Calculated properties

r2SCAN predicts that Hf2SnN MAX phase (P63/mmc) has a mean atomic volume of 16.6 Å^3/atom. r2SCAN gives NpHo6O12 (R-3) a mean atomic volume of 13.7 Å^3/atom. r²SCAN+rVV10 predicts that C12H20Cl2N2O2Pd (P2_1) has a mean atomic volume of 9.6 Å^3/atom. r2SCAN gives FeTi4Si (P4/mcc) a mean atomic volume of 15.4 Å^3/atom. r2SCAN predicts that YSiSe3 (P2_1/c) has a mean atomic volume of 24.5 Å^3/atom. r2SCAN gives Ga3CrTi4 (I4/mmm) a mean atomic volume of 15.0 Å^3/atom. r2SCAN predicts that MnCrWTi (F-43m) has a mean atomic volume of 13.4 Å^3/atom. r²SCAN+U predicts that NpLa3Rb3O8 (R-3m) has a mean atomic volume of 20.7 Å^3/atom. r2SCAN predicts that YTa2CrC4 (Cmcm) has a mean atomic volume of 12.1 Å^3/atom. r²SCAN+rVV10 predicts that C13H18N8 (P-1) has a mean atomic volume of 8.5 Å^3/atom. r2SCAN gives Fe4Ir2AlSi (P-4m2) a mean atomic volume of 12.5 Å^3/atom. r2SCAN predicts that Pd4NiV (C2/m) has a mean atomic volume of 14.1 Å^3/atom. r2SCAN predicts that Zn5Cu7La (Imm2) has a mean atomic volume of 14.3 Å^3/atom. r2SCAN predicts that Sc7As3 (P6_3mc) has a mean atomic volume of 21.0 Å^3/atom. r2SCAN predicts that CuPdIrMg3Y3 (P-6) has a mean atomic volume of 21.1 Å^3/atom. r2SCAN gives BaSiTeO6 (P-31c) a mean atomic volume of 14.0 Å^3/atom. r²SCAN+U gives Hg2VF8 (C2/m) a mean atomic volume of 13.6 Å^3/atom. In experiments on Pb2Mo(PO4)(P2O7) (P21/c), the volume is 13.40 Å³/atom (294 K, diffraction). r²SCAN+U predicts that Pb2Mo(PO4)(P2O7) (P21/c) has a mean atomic volume of 13.6 Å^3/atom. r²SCAN+rVV10 gives PbFr2S2 (P2_1/c) a mean atomic volume of 39.3 Å^3/atom. r2SCAN gives IrRuMg4Si2 (P-6m2) a mean atomic volume of 16.8 Å^3/atom. r2SCAN predicts that RuPd2O6 (P4_2/mnm) has a mean atomic volume of 10.7 Å^3/atom. r2SCAN gives GaIn2Ir2 (Immm) a mean atomic volume of 17.9 Å^3/atom. Experimentally, PdRb2F6 (Fm-3m) has a volume of 17.48 Å³/atom (diffraction). r2SCAN predicts that PdRb2F6 (Fm-3m) has a mean atomic volume of 17.3 Å^3/atom. r2SCAN predicts that ZrSr2Li2S5 (C2/m) has a mean atomic volume of 21.6 Å^3/atom.